We ran rVV10 on CoRhTe2Br2 (Pm) (remark: doubtful) and found that its effective mass of electrons is 0.75 m_e.
When trigonal Li6SnSi2F18 (P3, #143) is calculated with DFT-PBEsol, the effective mass of electrons is 1.54 m_e.
We ran DFT-HSE06 on rhombohedral zinc cyanamide (R-3m, #166) and found that its effective mass of electrons is 0.62 m_e.
We ran DFT-PBEsol on monoclinic ordered Ba2PdTe0.25S0.75 (C2/m, #12) (remark: doubtful: the gap is so narrow that the bands may be inverted) and found that its effective mass of electrons is 0.44 m_e.
When triclinic ordered MgPbTe0.5S0.5Se (P-1, #2) is calculated with DFT-r2SCAN (remark: doubtful), the effective mass of electrons is 0.38 m_e.
We ran r2SCAN+rVV10 on a 2D form of monoclinic SnSSe (C2/c, #15) (3 layers thick) (remark: doubtful) and found that its effective mass of electrons is 0.39 m_e.
When monoclinic Li4SnPbS4Se2 (Cm, #8) is calculated with PBEsol+D3, the effective mass of electrons is 0.71 m_e.
When orthorhombic K2TlCl3 (Immm, #71) is calculated with r2SCAN-L (remark: doubtful), the effective mass of electrons is 0.65 m_e.
When InCuHfSeS2 (P21/m) is calculated with DFT-r2SCAN (remark: doubtful), the effective mass of electrons is 0.79 m_e.
We ran rev-vdW-DF2 on monoclinic Mg2Al2S5 (C2/m, #12) (remark: doubtful) and found that its effective mass of electrons is 0.44 m_e.
We ran BLYP+D3(BJ) on triclinic CsLiCdO2 (P-1, #2) and found that its effective mass of electrons is 0.34 m_e.
Measurements on InSe (R3m) find an electron mass of 0.141 m_e (in the basal plane). When γ-indium monoselenide is calculated with r2SCAN+D3(BJ), the effective mass of electrons is 0.12 m_e.
When rhombohedral strontium hexafluorotitanate (R-3m, #166) is calculated with DFT (LDA), the effective mass of electrons is 4.24 m_e.
We ran DFT-r2SCAN on monoclinic Ca3HfSn2N6 (C2/m, #12) and found that its effective mass of electrons is 0.26 m_e.
We ran DFT-r2SCAN on triclinic MgGaAlS3Se (P1, #1) and found that its effective mass of electrons is 0.31 m_e.
When a 2D form of monoclinic ordered SnS1.6Se0.4 (C2/m, #12) (2 layers thick) is calculated with rVV10 (remark: doubtful), the effective mass of electrons is 0.41 m_e.
When orthorhombic HfSnS4 (Imma, #74) is calculated with optB88-vdW (remark: doubtful: the gap is so narrow that the bands may be inverted), the effective mass of electrons is 0.17 m_e.
We ran DFT-PBEsol on orthorhombic Cs2Na4CuAgO4 (Cmmm, #65) (remark: doubtful: it relaxed to a cell whose proportions differ from the given one's by over 8%) and found that its effective mass of electrons is 0.53 m_e.
When monoclinic Cs4Ac3YTe8 (C2/m, #12) is calculated with DFT-r2SCAN (remark: doubtful), the effective mass of electrons is 0.52 m_e.
We ran vdW-DF2 on orthorhombic MgLaNO (Pmc21, #26) and found that its effective mass of electrons is 0.38 m_e.
When a 2D form of rhombohedral germanium monoselenide (R-3m, #166) (2 layers thick) is calculated with LDA (VWN), the effective mass of electrons is 0.13 m_e.
We ran AM05 on monoclinic ordered Al0.5Ga0.5NbO4 (Cm, #8) (remark: doubtful) and found that its effective mass of electrons is 1.37 m_e.
We ran HSE12s on tetragonal Na2BaSiSe4 (I-42m, #121) and found that its effective mass of electrons is 0.42 m_e.
When cubic MgBe3Po4 (P-43m, #215) is calculated with DFT-r2SCAN, the effective mass of electrons is 0.11 m_e.
When monoclinic IrIBr2 (C2, #5) is calculated with DFT-HSE06 (remark: doubtful), the effective mass of electrons is 0.90 m_e.
When tetragonal Cs2TlVSe4 (I-42m, #121) is calculated with optPBE-vdW, the effective mass of electrons is 1.33 m_e.
When rhombohedral ordered Ga0.75Al0.25As0.75Sb0.25 (R3m, #160) is calculated with DFT-r2SCAN (remark: doubtful: the gap is so narrow that the bands may be inverted), the effective mass of electrons is 0.05 m_e.
When rhombohedral SrMgSe2 (R-3m, #166) is calculated with DFT (LDA), the effective mass of electrons is 0.16 m_e.
We ran WC on tetragonal Zn2OS (I-42d, #122) and found that its effective mass of electrons is 0.15 m_e.
We ran TASK on RbK2SnSb3 (Cm) and found that its effective mass of electrons is 0.24 m_e.
When Cs3GaF6 (R-3) is calculated with optPBE-vdW, the effective mass of electrons is 0.45 m_e.
When a 2D form of orthorhombic mercuric selenide (Pnma, #62) (2 layers thick) is calculated with rev-vdW-DF2, the effective mass of electrons is 0.20 m_e.